First-principles data

Formula, Symmetry, experiment, Functional, Remark, Volume [Å³/atom]
intermetallic IrRhZnAl, F-43m, -, r2SCAN+SOC, -, 13.3
CdAl2Ag3Ba3Ge6, F222, -, DFT-PBEsol, doubtful: it relaxed to a cell whose proportions differ from the given one's by over 8%, 22.4
InAlS2, C2/m, -, DFT-PBEsol, -, 24.6
wurtzite cadmium monoxide, -, CdO (Fm-3m): volume = 12.95 Å³/atom (diffraction), DFT-r2SCAN, -, 16.5
Ti8Ge4AlSnPb2, C2/m, -, DFT-r2SCAN, -, 19.3
intermetallic BaAg4, Fmmm, -, DFT-PBEsol, -, 23.8
intermetallic HfPdZn2, F-43m, -, DFT-PBEsol, -, 15.5
Sr4MoWO8 (strontium molybdenum tungsten oxide), Cmmm, -, DFT-r2SCAN, -, 14.4
Ti2ZrMoSe8 (titanium zirconium molybdenum selenide), C2/m, -, rVV10, -, 23.1
intermetallic TiPd2Sn, I4/mmm, -, PET-OMat-S (machine-learned potential), -, 16.9
Sc2TaNbGe2 (scandium tantalum niobium germanide), P-4m2, -, DFT-r2SCAN, -, 19.0
HfTiN2 (hafnium titanium nitride), P-3m1, -, DFT-r2SCAN, -, 10.5
intermetallic TaMoFe4, P-3m1, -, EAM (force field), -, 13.1
RuCu4Ni4, I4/mmm, -, HSE12s, -, 12.3
intermetallic Ta5Nb3Ru, Imm2, -, DFT-r2SCAN, -, 17.5
intermetallic ZrTaW4, P63mc, -, DFT-r2SCAN, -, 17.9
V2SiN2S2, P-6m2, -, DFT-PBEsol, -, 11.3
Ba2Ir3O8 (barium iridium oxide), C2/m, -, DFT-PBEsol, -, 14.8
intermetallic Sc4MnCu3, Pmmm, -, PET-OMat-S (machine-learned potential), -, 17.2
Ta2Co12AlGa, I4/mmm, -, SevenNet-0 (machine-learned potential), -, 11.7
Zr2Co2Li, Immm, -, PET-OMat-S (machine-learned potential), -, 15.7
Ti5Al, Cmmm, -, DFT-PBEsol, doubtful: it relaxed to a cell whose proportions differ from the given one's by over 8%, 16.3
intermetallic Au3Sn3Bi, R-3, -, DFT-r2SCAN, -, 26.4
Sr2CaMgCl8 (strontium calcium magnesium chloride), Immm, -, SevenNet-0 (machine-learned potential), -, 29.9